DFT results

| Crystal | Symmetry | Case | observed | Functional | Mean atomic volume [Å3/atom] |
|---|---|---|---|---|---|
| Li₃B₁₃N₁₄ | #6 | - | - | r2SCANh | 9.1 |
| Y₃Zn | #221 | - | - | r2SCAN | 27.1 |
| LiCdI3 | R3m | no spin | - | r2SCAN+rVV10 | 34.2 |
| KBaScH₆ | #187 | nonmagnetic calculation | - | r2SCAN | 13.6 |
| ZrTiFe2Sb2 | P-4m2 | - | - | r2SCAN+rVV10 | 18.7 |
| IrTeI | P3m1 | - | - | r2SCAN+rVV10 | 27.9 |
| K₆Te₅ | #160 | - | - | PBE | 44.8 |
| NaEuOs₄P₄ | #65 | - | - | r2SCAN | 16.6 |
| ScZr₂Ge₂ | #127 | - | - | r2SCAN | 19.6 |
| lithium iron dioxide | #122 | - | - | r2SCAN+U | 11.0 |
| AuPS4 | C2/c | - | AuPS4 (P-1): volume = 26.50 Å³/atom (diffraction) | r2SCAN | 28.5 |
| GdZrReB₆ | #51 | - | - | r2SCAN | 10.4 |